DFT results

r2SCAN meta-GGA predicts that rhombohedral C2 Mo1 V1 (space group R-3m) has a density of 7.36 g cm⁻³, a ΔE vs. competing phases of 183 meV/atom, a cohesive energy (E$_{coh}$) of 6.57 eV per atom and a DOS at the Fermi level of 0.55 per eV per atom.
r2SCAN meta-GGA predicts that rhombohedral Al7 Pb1 S13 Tl3 (space group R3c) has a volume per atom of 27.2 Å³ per atom.
r2SCAN meta-GGA gives monoclinic Be1 Bi2 O9 Ta2 (space group Cc) a density of 8.73 g cm⁻³, a ΔE vs. competing phases of 82 meV/atom and a cohesive energy (E$_{coh}$) of 5.98 eV per atom.
r2SCAN+rVV10 gives tetragonal La1 O1 Rb1 Sb2 Zn2 (space group P4/nmm) a shear modulus of 17 GPa and an E of 44 GPa.
r2SCAN meta-GGA predicts that β-FeB has a largest site-resolved magnetic moment of 2.19 Bohr magnetons, a magnetisation μ$_{0M}$ of 0.00 T, a magnitude of the spin polarization at the Fermi level of 0.00 % and an energy of the lowest non-ferromagnetic order relative to the ferromagnetic state of -11 meV per magnetic atom. When FeB (Pnma) is measured, the ordered moment is 1.1 μB (for Fe, 4 K, magnetisation) and the saturation moment per atom is 0.56 μB (FeB type, bulk magnetic measurements).
r2SCAN meta-GGA predicts that MgRh3Ge2 (space group Pnma) has a net magnetization of 0.00 μB per atom.
r2SCAN meta-GGA gives the (010) surface of Pd9Au2Hg2InSb2 (space group Cmmm) a workfunction of 4.64 eV.
r2SCAN+rVV10 predicts that the (101) facet of monoclinic Cd7 Cu1 Gd1 Se8 Te8 Zn7 (space group Cm) (remark: may be polar) has an E$_{surf}$ of 0.46 J m⁻².
r2SCAN+rVV10 gives rhombohedral Sb6 Sn1 (space group R-3m) a volume per atom of 28.8 Å³ per atom.
HSE06+D3 gives rhombohedral Mo13 Pd1 S26 (space group R3) a density of 5.28 g cm⁻³ and a ΔE vs. competing phases of 37 meV/atom.
r2SCAN+rVV10 gives the (20-1) facet of monoclinic As1 Ge5 Nb3 (space group C2) a workfunction of 4.50 eV.
r2SCAN+rVV10 gives hexagonal La1 O12 Re3 (space group P6$_{3}$/m) a volume per atom of 16.4 Å³ per atom.
r2SCAN meta-GGA gives monoclinic Hf1 N12 Y10 (space group Cm) a net magnetization of 0.00 μB per atom.
r2SCAN meta-GGA gives Co2Pd2Pt (space group P4/mmm) a volume per atom of 13.6 Å³ per atom.
HSE06 hybrid DFT gives EuHg6P16Se (space group P1) a calculated band gap of 0.14 eV.
r2SCAN meta-GGA predicts that TiTaWC3 (space group P3m1) has a B$_{0}$ of 325 GPa.